Simulation summary

TaHfS₂TeSe, two-dimensional crystal / optB86b-vdW / electronic DOS in a window of about ±0.4 eV centered on the Fermi energy 0.405 states/eV per atom
Co₂CdF₆ [P3̄1m, no. 162], (101̄0) surface, 17.9 Å thick / r²SCAN (remark: doubtful: the cells may be in different spin or electronic states, so their differences needn't come from the stated change) / specific surface energy 0.85 J/m^2
Al₂Au₄ScCa [R3̄m, no. 166], neutral missing calcium atom, calculated in a cell of 32 atoms / r²SCAN / electronic DOS in a window of about ±0.4 eV centered on the Fermi energy 0.435 states/eV per atom
double perovskite IrLa₂MgO₆, (010) surface, 11.2 Å thick / r2SCAN+D3(BJ) / ionization potential 4.50 eV
GaAlP2 [P21/m] / r²SCAN / volume per atom 20.7 A^3/atom
Ga₂NiRhLa [P4/nmm, no. 129], (100) surface, 4.3 Å thick / PBEsol+DMFT / maximum PM-phase persistent d-shell moment 0.057 Bohr magnetons / maximum instantaneous local moment of a d shell 1.193 Bohr magnetons / quasiparticle mass renormalisation 1.142
ZnSn₂MgO₄ [Pm, no. 6], neutral missing zinc atom, calculated in a cell of 32 atoms / RS-DDH / calculated largest spacing between adjacent energy levels near the Fermi level 1.217 eV / calculated energy gap between occupied and unoccupied states 0.901 eV
MgCdSTe [R3m], (11-20) surface, 4.3 Å film / r²SCAN / ionization potential 6.17 eV
Rh₃Ti [Pm3̄m, no. 221], antimony at the rhodium position, 1/24 substitution / r²SCAN / electronic DOS in a window of about ±0.4 eV centered on the Fermi energy 0.725 states/eV per atom
Sc3CoAl3Sn2 [P31m], neutral Sn-on-Sc antisite, 27-atom cell / HISS / electronic DOS in a window of about ±0.4 eV centered on the Fermi energy 0.275 states/eV per atom
In₆Au₄Ba [P6̄m2, no. 187], neutral gold on the indium site (11-fold site), 33 atoms per supercell, pure elements as reference / PET-OMAD-S (machine-learned potential) / defect formation energy 0.31 eV
CdSe [Pmmn, no. 59], (100) surface, 6.5 Å thick / DFT-LDA / electron affinity (EA) 4.66 eV; vs experimental value: CdSe (hexagonal, P63mc): electron affinity 4.95 eV
Al₅Mn [P6₃22, no. 182] / GGA-PBEsol (remark: without LO-TO splitting) / highest phonon wavenumber at q = 0 (without LO–TO splitting) 442 cm-1
zinc-blende GaP [F-43m], Re substituting for Ga, 1 in 16 / r2SCAN+D3(BJ) / energy of substitution 2.38 eV
Pt₅Fe [P6̄2m, no. 189], (101̄0) surface, 16.5 Å thick / HSE (remark: doubtful: it includes the strain energy of another functional's geometry) / specific surface energy 2.10 J/m^2
Ag6InAl [R-3], (11-20) surface, 3.8 Å film / SOGGA (remark: doubtful: it includes the strain energy of another functional's geometry) / specific surface energy 1.16 J/m^2
Al₆InP₇ [I4̄m2, no. 119], neutral indium self-interstitial, 28 atoms per supercell, pure elements as reference / r2SCAN+D3(BJ) / defect formation energy 4.27 eV
ordered Zn₀.₇₅Cd₀.₂₅Se₂ [R3̄, no. 148] / GGA-PBEsol / heat of formation -0.33 eV per atom
In₄AuTi₅ [P4/mmm, no. 123], (101) surface, 11.7 Å thick / GGA-PBEsol / specific surface energy 1.74 J/m^2
Hg₃CdMgO₅ [Cm, no. 8] / optPBE-vdW (remark: doubtful: the cell and its end members may not have kept one structure) / energy relative to the composition-weighted average of MgCd₄O₅ and MgHg₄O₅ in their I4/m forms 7.210 meV atom⁻¹
W₃TaSe₅Te₃ [P3m1, no. 156], neutral missing tellurium atom (site 1 of 3), 48 atoms per supercell, pure elements as reference / rVV10 / defect formation energy 2.26 eV
A15 SnNb₃ [Pm3̄n, no. 223], hafnium at the niobium position, 1/24 substitution / OFR2 (remark: doubtful: it includes the strain energy of another functional's geometry) / energy of substitution 0.04 eV
millerite (NiS), (112̄0) surface, 9.4 Å thick / GGA-PBEsol / calculated band-gap energy 0.00 eV; vs experimental value: bulk NiS (hexagonal NiAs-type, low-temperature phase, P63/mmc): band gap 0.15 eV (single crystal, optical reflectivity)
BaLiP [P6̄m2, no. 187], (112̄0) surface, 4.4 Å thick / MACE-MPA-0 (machine-learned potential) / specific surface energy 0.48 J/m^2
In₆NPAs₄ [Pm, no. 6], tellurium at the arsenic position (site 2 of 4), 1/8 substitution / PET-OMAD-S+D3(BJ) (machine-learned potential) / energy of substitution -0.14 eV
Y8GeAs3Te3 [R-3m], neutral N interstitial, 30-atom cell, from the pure elements / HSE (remark: doubtful: it includes the strain energy of another functional's geometry) / defect formation energy -1.51 eV
ordered PbS₀.₅Te₀.₅ [R3m, no. 160], (112̄0) surface, 12.8 Å thick / HISS / ionization potential 5.14 eV
Pd₂Mg₄Sr [P4₂/mnm, no. 136], neutral missing palladium atom, 28 atoms per supercell, pure elements as reference / HSE (remark: doubtful: it includes the strain energy of another functional's geometry) / defect formation energy 2.12 eV
Cu₂Ni₂Ru [R3̄m, no. 166], (101̄1) surface, 8.8 Å thick / r²SCAN / specific surface energy 2.35 J/m^2
Mn3Fe3Ni [R3m], neutral Fe vacancy (next to 6 Fe, 5 Mn and 3 Ni), 28-atom cell, from the pure elements / GGA-PBEsol (remark: doubtful) / defect formation energy 2.39 eV
Ga₃NPAs [P3m1, no. 156], neutral missing arsenic atom (site 1 of 2), calculated in a cell of 36 atoms / optPBE-vdW (remark: doubtful) / total spin moment per cell 0.969 Bohr magnetons
MgGeN₂ [P2₁/c, no. 14] / r²SCAN / electron effective mass m* 0.26 m_0